When Ni (Fm-3m) (+1% biaxial strain in the (110) plane) is calculated with ADP (force field), the energy difference ΔE with respect to the unstrained lattice is 2.418 meV atom⁻¹ and the ⟨σ∥⟩ (tension positive) is 3.508 GPa.
When MgZn3Po4 (P-43m) is calculated with r2SCAN, the calculated energy gap is 0.46 eV.
We ran LDA on PtSn₃S₆Se₂ (C2, monoclinic) (remark: doubtful: it includes the strain energy of another functional's geometry) and found that its formation energy per atom is -0.48 eV atom⁻¹.
We ran r2SCAN+D3(BJ) on As₂S₃ (P2₁/m, monoclinic) and found that its calculated minimum direct band gap is 0.833 eV. In the lab, As2S3 (phase not stated) shows a smallest direct gap of 2.9 eV (single crystal, 10 K, strong direct-transition edge, optical absorption).
We ran r2SCAN on Ru2PtNiAl4 (P4mm) and found that its V/N is 13.2 Å3/atom.
When C₁₈H₁₀Cl₂ (P1̄, triclinic) is calculated with HSE06+D3, the V/N is 10.7 Å3/atom. Experimentally, it has a volume of 10.80 Å³/atom (293 K, diffraction).
When C (R3̄m, rhombohedral) (-1% uniaxial strain parallel to [0001]) is calculated with r2SCAN, the calculated energy gap is 0.00 eV. As measured, unstrained C (phase not stated) has a band gap of 5.4 eV.
When the cobalt palladium silicide CoPd₅Si₃ (I4̄m2, tetragonal) is calculated with PET-OMat-S (machine-learned potential), the V/N is 15.0 Å3/atom.
We ran MACE-MPA-0 (machine-learned potential) on Co (P4132) (-3.6% biaxial strain in the (001) plane) and found that its energy difference ΔE with respect to the unstrained lattice is 31.26 meV atom⁻¹ and its ⟨σ∥⟩ (tension positive) is -13.10 GPa.
We ran vdW-DF-cx on the silver nickel aluminum telluride AgNi₂AlTe₄ (I4̄2m, tetragonal) and found that its D(E) averaged from about 0.2 eV below to about 0.2 eV above EF is 0.677 states/eV per atom.
When ZrTiPt₁₀ intermetallic (C2/m, monoclinic) is calculated with BEEF-vdW, the calculated energy gap is 0.00 eV.
We ran PBEsol on Ag₄Co intermetallic (Ibam, orthorhombic) (+1.5% uniaxial strain parallel to [100]) and found that its longest Ag–X distance (X = first-shell neighbor) is 3.256 Å and its avg. transverse strain εT is -0.585 %.
We ran r2SCAN on Nb₆GaPt intermetallic (Pm3̄, cubic) and found that its D_calc is 9.909 g/cm³, its avg. NN distance rNN is 2.633 Å, its a is 5.165 Å and its average distance from the Pt site to its 12 nearest neighbors is 2.880 Å.
When CrCu₃ intermetallic (Pm3̄m, cubic) (lattice parameters set to CrIr₃ values) is calculated with r2SCAN, the D(E) averaged from about 0.2 eV below to about 0.2 eV above EF is 0.369 states/eV per atom, the average band velocity magnitude at EF is 6.312 10⁵ m/s, the spin polarization near the Fermi level is -22.62 %, the Hill-averaged shear modulus GH is 37.52 GPa, the E_VRH is 97.52 GPa and the second-order elastic constant C11 is 110.2 GPa.
We ran r2SCAN+D4 on SiO₂ (P6₃22, hexagonal) (-0.8% uniaxial strain parallel to [0001]) and found that its calculated energy gap is 6.17 eV. In experiments on unstrained SiO2 (amorphous), the band gap is 9.3 eV (photoconductivity).
When the tantalum silicide TaSi₂ (Cmcm, orthorhombic) is calculated with PBEsol, the V/N is 14.7 Å3/atom. As measured, TaSi2 (P6422) has a volume of 14.47 Å³/atom (diffraction).